Simulation summary

Sc₈Pt₄Cu₂ZnCd in P2/m, -1.6% biaxial strain in the (001) plane | r2SCAN | longest Pt bond length in the first coordination shell 3.337 Å | out-of-plane strain ε⊥ for the (001) orientation 1.598 %
InCuGa₂O₄ in P6̄m2 | r2SCAN | atomic volume 12 Å3/atom
LaMoN3 in Ama2, on the lattice of YMoN3 | evGW0@r²SCAN | calculated bandgap 2.1 eV
L12 FePd₃ in Pm3̄m, spins ferromagnetic | LDA | magnetic moment 1.1 Bohr magnetons per atom [experiment: FePd3 (Pm-3m): saturation moment per atom = 1.09 μB (experimental moment per formula unit)]
Co₆NiTa₂V₂ in P3m1, -1.5% biaxial strain in the (0001) plane | HSE06 | mean density of states in a window of roughly ±0.4 eV centred on EF 0.387 states/eV per atom
HoFe₃Au₂ in P6/mmm, on the lattice of HoFe3Cu2 | HSE06 | calculated bandgap 0.0 eV
Cd₄La₃YPd₈ in R3̄m | PBEsol | enthalpy of formation -0.6 eV per atom
Fe₂Te in C2/m | PBEsol | electron spin polarization in an energy window around EF -30.69 % | maximum site-projected spin moment 2.295 μB
Pb₅SnS₅Se in Pm, +2% uniaxial strain along [100] | HSE06 | calculated minimum direct band gap 0.807 eV
MgHf4TiNi6 in Imm2, -0.5% biaxial strain in the (001) plane | vdW-DF2 | mean density of states in a window of roughly ±0.4 eV centred on EF 0.817 states/eV per atom
CaTiN₂ in Pmmn | PET-OMat-S (machine-learned potential) | enthalpy of formation -1.5 eV per atom
Fe3Al in Fm-3m, -3.6% uniaxial strain along [111] | r2SCAN (remark: doubtful) | atomic volume 12 Å3/atom
La₂FeAlO₆ in Fm3̄m | PBEsol | lattice constant a 7.620 Å | crystallographic density Dx 6.856 g/cm³ | mean nearest-neighbor separation 2.042 Å
Pb2SnS2Te in P3m1 | HSE06 | calculated bandgap 0.6 eV
MgZrAu in P6̄2m | PBEsol | enthalpy of formation -0.4 eV per atom
C₂₈H₁₂F₄N₄O₂S₂ in P1̄, at 3 GPa | r²SCAN+D3(BJ) (remark: doubtful: the cell isn't fully relaxed) | calculated minimum direct band gap 0.418 eV
Na₂HgSiS₃Se in Cm | PBEsol | CBM effective mass 0.21 mₑ
Zr₃S₃Se₂Te in P3m1, +0.8% biaxial strain in the (0001) plane | vdW-DF-C09 | mean density of states in a window of roughly ±0.2 eV centred on EF 0.211 states/eV per atom
RbZnCoH6 in P312 | LDA | softest optical mode frequency at q = 0 (negative if unstable) 65.06 cm^-1
BaNiGa₂ in Cmcm, +3.38% shear strain between [001] and [010] | r2SCAN | mean density of states in a window of roughly ±0.2 eV centred on EF 0.563 states/eV per atom | E_strained − E_unstrained 1.835 meV per atom | σ_shear 0.794 GPa
Ga₂AlB₂N₅ in Imm2, +1.8% shear strain between [010] and [001] | r2SCAN (remark: doubtful) | directionally averaged hole effective mass (harmonic mean) 0.795 mₑ
Pb₄As₂O in I4mm | PBEsol | crystallographic density Dx 9.276 g/cm³ | mean nearest-neighbor separation 2.596 Å | lattice constant a 4.705 Å | unit-cell parameter c 16.09 Å | average distance from the Pb site to its first coordination shell 2.463 Å
Hg₃S₂Se in P6₃mc, +1% biaxial strain in the (0001) plane | r2SCAN | E_strained − E_unstrained 1.424 meV per atom | mean in-plane stress σ∥ (positive = tensile) 0.862 GPa
wurtzite MgS in P6₃mc | evGW@r²SCAN | calculated bandgap 6.1 eV
La₂FeO₄ in Fmmm | r2SCAN | calculated bandgap 0.0 eV
Ta₅Mo₃ in P4/mmm | r2SCAN | crystallographic density Dx 14.59 g/cm³ | mean nearest-neighbor separation 2.766 Å | lattice constant a 3.232 Å | unit-cell parameter c 13.00 Å | ⟨d⟩ from the Ta site to its 10 NNs 2.894 Å
C₅Cl₃MnO₅Sn in P2₁/c, -1% biaxial strain in the (001) plane | rVV10 | atomic volume 19 Å3/atom [experiment: unstrained C5Cl3MnO5Sn (P21/c): volume = 20.69 Å³/atom (diffraction)]
Li₅PS₄Cl₂ in Amm2, -4.5% uniaxial strain along [010], other dimensions held | LDA | directionally averaged hole effective mass (harmonic mean) 1.069 mₑ
Zr₆PdSe₂ in P6̄2m, at 5 GPa | r2SCAN | atomic volume 19 Å3/atom
MgCd₃Zn₂S₆ in P3m1, -1% biaxial strain in the (11-20) plane | r2SCAN | CBM effective mass 0.20 mₑ
CaLaAuSSe₂ in Cmcm, at 6 GPa | PBEsol (remark: doubtful) | CBM effective mass 0.48 mₑ
kyanite (Al2SiO5) in P-1, -2.4% biaxial strain in the (100) plane | PET-OMat-S+D3(BJ) (machine-learned potential) | atomic volume 9 Å3/atom [experiment: unstrained Al2SiO5 (P-1): volume = 9.13 Å³/atom (diffraction)]